Computed values

[BEEF-vdW] Ti2Pd5Cu (space group I4/mmm): net magnetization = 0.1 μB/atom
[r2SCAN+D4] monoclinic Bi2Sb2SeTe5 (space group P2/m): hole eff. mass (directional harmonic avg.) = 0.144 mₑ, median optical transition energy = 2.110 eV, mixing energy relative to Sb4SeTe5 and Bi4SeTe5 in the P2/m structure = 4.921 meV per atom
[PBEsol+DMFT] hexagonal CoMnGe(10-10) surface (space group P6_3/mmc), 7.0 Å slab: theoretical bandgap = 0.0 eV
[r2SCAN] tetragonal Co5V4 (space group I4/mmm): D(E) averaged from about 0.4 eV below to about 0.4 eV above E_F = 1.074 states/eV per atom
[HSE06] monoclinic YSrF5 (space group C2/c), chlorine-for-fluorine substitution (2-fold site), 1 out of 20: substitution energy = 2.9 eV
[RS-DDH] rhombohedral Al4B3P3As4 (space group R3m), neutral vacant arsenic site (site 3 of 4), 56-atom supercell: cell spin magnetic moment = 1 μB, largest on-site spin moment = 0.083 μB
[PBEsol] CrB-type YGe(100) surface, 10.6 Å slab: specific surface energy = 1.7 J/m^2
[LDA] RhPtGe (space group F-43m), (110) surface, 4.1 Å film (remark: doubtful: it includes the strain energy of another functional's geometry): specific surface energy = 2.0 J/m^2
[LDA] famatinite Cu3SbS4 (space group I-42m), ruthenium-for-antimony substitution, 1 out of 4 (remark: doubtful: it includes the strain energy of another functional's geometry): substitution energy = 0.1 eV
[HSE06] Ga8P3As5 (space group R3m), neutral P-on-Ga antisite (site 5 of 8), 48-atom cell: theoretical widest gap in the density of states around E_F = 0.647 eV, theoretical HOMO-LUMO gap = 0.647 eV
[BEEF-vdW] monoclinic WNb3Ta3 (space group Cm): D(E) averaged from about 0.4 eV below to about 0.4 eV above E_F = 1.221 states/eV per atom
[LDA] trigonal Zn2AgAu2Sr(10-10) surface (space group P-3m1), 11.6 Å slab (remark: doubtful: it includes the strain energy of another functional's geometry): specific surface energy = 1.2 J/m^2
[HSE06] chalcopyrite silver aluminium selenide: calculated density = 4.914 g/cc, average distance from each atom to its closest neighbor = 2.466 angstrom, a = 6.007 angstrom, c-axis lattice parameter = 10.97 angstrom, average distance from Se to its 4 nearest neighbors = 2.535 angstrom; vs measured: density = 5.07 g/cm³ (chalcopyrite, X-ray), a = 5.968 Å
[PBEsol] trigonal CoRaTeO6 (space group P312), neutral copper interstitial, 27-atom cell, chemical potentials of the pure elements: formation energy = 1.4 eV
[rev-vdW-DF2] tetragonal Rh2BaB2(101) surface (space group I4/mmm), 3.7 Å slab: work function φ = 4.2 eV
[HSE06] orthorhombic Ni3Pd2GeSi3(010) surface (space group Amm2), 21.5 Å slab: work function φ = 4.8 eV
[HSE06] trigonal V2BaF6(11-20) surface (space group P-31m), 8.3 Å slab (remark: not the ground state): theoretical bandgap = 2.6 eV
[r2SCAN+D3(BJ)] orthorhombic PdK2F3Br(010) surface (space group Amm2), 9.9 Å slab: specific surface energy = 0.5 J/m^2
[SevenNet-l3i5 (machine-learned potential)] LaIrGeN (space group P4/nmm): heat of formation = -0.9 eV atom⁻¹
[BLYP] Pt3VS4Se4, ultrathin sheet (remark: doubtful): EA = 4.9 eV
[PBEsol] hexagonal BaSb (space group P-62m), potassium-for-barium substitution (site 2 of 2), 1 out of 18: substitution energy = 1.7 eV
[HSE06] monoclinic Cr2Zr2HfN5(100) surface (space group C2/m), 10.4 Å slab: theoretical bandgap = 0.0 eV
[r2SCAN] tetragonal AgNiPd6 (space group P4/mmm), neutral vacant palladium site (next to 4 Ni and 8 Pd), 32-atom supercell: average displacement of first-nearest-neighbor atoms away from the defect site = -0.067 angstrom, maximum atomic displacement in the host lattice = 0.105 angstrom
[HSE06] ZrTeS4, ultrathin sheet: ionization potential = 6.5 eV